| Compound | Symmetry | System | Theory | Remark | Result | measured |
|---|---|---|---|---|---|---|
| RhZr3O | No. 63 | - | Boltzmann equation in r2SCAN | without scattering by electrons; metallic, and in good metals electrons carry most of the heat; the lattice part leaves out scattering by electrons, so may be too high | ratio of the best direction's lattice thermal conductivity to the worst's at 300 K by the Boltzmann equation in r2SCAN 1.48; lattice thermal conductivity in its worst direction at 300 K by the Boltzmann equation in r2SCAN 3.36 W/(m K); mean lattice thermal conductivity in r2SCAN at 300 K 4.3 W/(m K) | - |
| Pd3Ta2Se8 | No. 55 | - | Boltzmann equation in r2SCAN+rVV10 | - | share of the lattice thermal conductivity that is tunnelling between modes at 300 K by the Boltzmann equation in r2SCAN 1.00 %; ratio of the best direction's lattice thermal conductivity to the worst's at 300 K by the Boltzmann equation in r2SCAN 9.62; lattice thermal conductivity in its worst direction at 300 K by the Boltzmann equation in r2SCAN 2.15 W/(m K); mean width of the phonons, as a share of their frequency, at 300 K by the Boltzmann equation in r2SCAN 0.70 %; mean lattice thermal conductivity at 300 K by the Boltzmann equation in r2SCAN 8.55 W/(m K) | - |
| ThPtP | P-6m2 | - | DFT (r2SCAN) | - | volume 20.4 Å³/atom | - |
| NiLa2O4 | No. 138 | - | r2SCAN+U | - | volume 13.7 Å³/atom | volume = 13.51 Å³/atom (diffraction) |
| GaBe2CuTe4 | No. 82 | temperature: 600, bands: hse06, carriers: holes, doping: 19 | phonons at Γ and the response to a field (r2SCAN) | - | static permittivity, as AMSET was given it 10.3; polar phonon's effective energy 32 meV | - |
| Sm5Ir2Tl | I4/mcm | - | r2SCAN, at 300 K with vibrations | - | volume at 300 K with vibrations by r2SCAN 27.28 Å³ per atom | - |
| Ga3Sc2 | No. 43 | - | DFT (r2SCAN) | - | spin polarisation of the current, negative for the minority spin 0.00 %; lowest plasma frequency of any direction 2.40 eV; highest plasma frequency of any direction 3.50 eV; resistivity times mean free path 17.5 10⁻¹⁶ Ω m²; resistivity times mean free path, along the best axis 14.3 10⁻¹⁶ Ω m²; resistivity times mean free path, along the worst axis 28.6 10⁻¹⁶ Ω m² | - |
| lanthanum hafnium oxide pyrochlore (331) | - | - | DFT (r2SCAN) | may be polar | surface energy 1.42 J/m2 | - |
| AlGa2Mn3 | No. 65 | - | DFT (r2SCAN) | - | bulk modulus 100 GPa | - |
| InScO3 | No. 148 | - | G0W0@r2SCAN (with r2SCAN's spin-orbit coupling added) | - | calculated least direct gap by G0W0 with spin-orbit coupling 5.52 eV; calculated excess of the least direct gap over the band gap by G0W0 with spin-orbit coupling 0.20 eV | - |
| AlSc3O6 | No. 148 | - | Boltzmann equation in r2SCAN | - | share of the lattice thermal conductivity that is tunnelling between modes at 300 K by the Boltzmann equation in r2SCAN 4.49 %; ratio of the best direction's lattice thermal conductivity to the worst's at 300 K by the Boltzmann equation in r2SCAN 1.13; lattice thermal conductivity in its worst direction at 300 K by the Boltzmann equation in r2SCAN 16.11 W/(m K); mean width of the phonons, as a share of their frequency, at 300 K by the Boltzmann equation in r2SCAN 1.11 %; mean lattice thermal conductivity in r2SCAN at 300 K 17.51 W/(m K) | - |
| double perovskite MoFeCa2O6 | - | - | hybrid DFT (HSE06) | - | calculated band gap 0.00 eV | - |
| double perovskite IrLuBa2O6 | - | - | DFT (r2SCAN) | - | largest atomic moment 0.84 μB; magnetisation 0.16 T; size of the spin polarisation at Fermi level 100 %; lead of parallel spins over the best other order 48 meV per magnetic atom | - |
| Zr2CAs | No. 194 | - | DFT (PBEsol) | - | net magnetic moment 0.00 μB/atom | - |
| CdLi2O2 | No. 164 | - | hybrid DFT (HSE06) | - | calculated least direct gap 3.91 eV; calculated band gap with spin-orbit coupling 3.61 eV | - |
| Zr2AgCd | P4mm | - | DFT (r2SCAN) | - | plasma energy in r2SCAN 4.22 eV; resistivity at 300 K of a square wire 8 nm wide in r2SCAN 41.2 μΩ cm; phonon-limited resistivity at 77 K by Ziman's formula in r2SCAN 4.37 μΩ cm; Drude lifetime of the electrons at 300 K in r2SCAN 11.7 fs; rise of the phonon-limited resistivity with temperature at 300 K in r2SCAN 0.351 % per K; ratio of the highest to the lowest resistivity by direction 1.18 | - |
| Ca2ScSbO6 | P21/c | - | Boltzmann equation in r2SCAN | - | share of the lattice thermal conductivity that is tunnelling between modes at 300 K by the Boltzmann equation in r2SCAN 7.75 %; ratio of the best direction's lattice thermal conductivity to the worst's at 300 K by the Boltzmann equation in r2SCAN 1.11; lattice thermal conductivity in its worst direction at 300 K by the Boltzmann equation in r2SCAN 6.68 W/(m K); mean width of the phonons, as a share of their frequency, in r2SCAN at 300 K 1.8 %; mean lattice thermal conductivity in r2SCAN at 300 K 6.93 W/(m K) | - |
| ZrGeTe3 | No. 62 | - | r2SCAN+rVV10 | - | volume 31.8 Å³/atom | - |
| double perovskite barium manganese tungstate | - | - | r2SCAN+U with the gap of HSE06, with independent particles | - | film's extinction coefficient k at 248 nm 0.47; film's refractive index n at 248 nm 2.89 | - |
| Sn3BaO4 | No. 190 | - | the Wannier-Mott model (on r2SCAN's masses and permittivity) | by the Wannier-Mott model | calculated binding energy of the exciton that the optical gap counts 0.15 eV | - |
| YLaTe3 | No. 63 | bands: hse06, direction: fastest, kelvin: 300, field: 100, length: 50, height: 0.2 | ensemble Monte Carlo (on r2SCAN's valleys corrected by HSE06, with an input set by hand) | with an input chosen by hand | maximum drift velocity of electrons 0.513 10⁷ cm/s; field at which electrons reach 90% of their maximum velocity 44 kV/cm; field at the electrons' peak velocity 60 kV/cm; fall of the electrons' velocity between the field of its maximum and twice that field 27 %; drift velocity of electrons at 100 kV/cm 0.42 10⁷ cm/s; mean energy of electrons at 100 kV/cm 0.199 eV | - |
| PdCoAs4 | No. 10 | - | a learned potential, harmonic, on a structure that the potential relaxed and DFT didn't | - | lowest optical phonon at Γ (negative if imaginary) by a learned potential 130 cm⁻¹; highest phonon at Γ without the LO shift by a learned potential 316 cm⁻¹; lowest phonon among the waves that double the cell (negative if imaginary) by a learned potential 54 cm⁻¹; most imaginary phonon (negative, or 0 if there is none) by a learned potential 0 cm⁻¹; top of the phonon spectrum by a learned potential 328 cm⁻¹; mean phonon frequency by a learned potential 197 cm⁻¹ | - |
| HgAg2SiSe2S2 | No. 1 | - | r2SCAN+rVV10 | - | bulk modulus 49 GPa | - |
| NaAlPH | P3m1 | - | r2SCAN+rVV10 | - | bulk modulus 43 GPa | - |
| Pd4Y3 | No. 148 | - | DFT (r2SCAN) | - | shear modulus 26 GPa; Young's modulus 72 GPa | - |
| Au2BaSiSe4 | No. 20 | - | hybrid DFT (HSE06) | - | calculated band gap 1.61 eV | - |
| InBiSeS2 | No. 62 | - | vdW-DF-cx | - | volume 24.4 Å³/atom | - |
| V2GaO6 | No. 8 | - | r2SCAN+U | - | volume 10.7 Å³/atom | - |
| SnS2 (tin(IV) sulfide) | No. 166 | - | PBEsol, with HSE06's band energies | - | size of the Seebeck coefficient with 10¹⁸ electrons per cm³, by that model 430 μV/K; electrons' density-of-states mass on HSE06's bands 0.91 mₑ | - |
| HgAg2SiTe2Se2 (100) | No. 5 | - | DFT (r2SCAN) | may be polar | surface energy 0.55 J/m2 | - |
| Ga2Si2O7 | C2/c | - | hybrid DFT (HSE06) | - | volume 11.1 Å³/atom | - |
| Ti2Re | P-3m1 | - | DFT (r2SCAN) | - | formation energy -0.33 eV/atom | - |